crystal, space group, case, experiment, method, remark, result
NbNBr, Pmn21, on the lattice of NbNCl, -, rev-vdW-DF2, -, electronic density of states near the Fermi level (within about 0.2 eV) 0.429 states/eV per atom
Co, Fd-3m, -, -, MEAM (force field), -, E − E_hcp 145.4 meV per atom
anatase TiO2, -, under uniaxial strain of +1% in the [110] direction, "unstrained TiO2 (anatase, I41/amd): highest zone-centre phonon = 639 cm⁻¹ (powder, Raman)", DFT-PBE, without LO-TO splitting, top zone-centre optical mode 599 cm⁻¹
Li2RhIn, F-43m, -, -, rev-vdW-DF2, -, volume 15.7 Å³ per atom
RuNiSi4, R-3m, -, -, DFT-PBEsol, -, ΔHf -0.41 eV per atom
ordered IrSi0.25Ge0.75, R3, -, -, SevenNet-l3i5 (machine-learned potential), without LO-TO splitting, top zone-centre optical mode 463 cm⁻¹
Na2NiAs2, Cmcm, -, -, PW91, -, electronic density of states near the Fermi level (within about 0.2 eV) 0.238 states/eV per atom
β1-V2H, -, under biaxial strain of +3% in the (001) plane, -, PET-OMAD-S (machine-learned potential), -, volume 9.6 Å³ per atom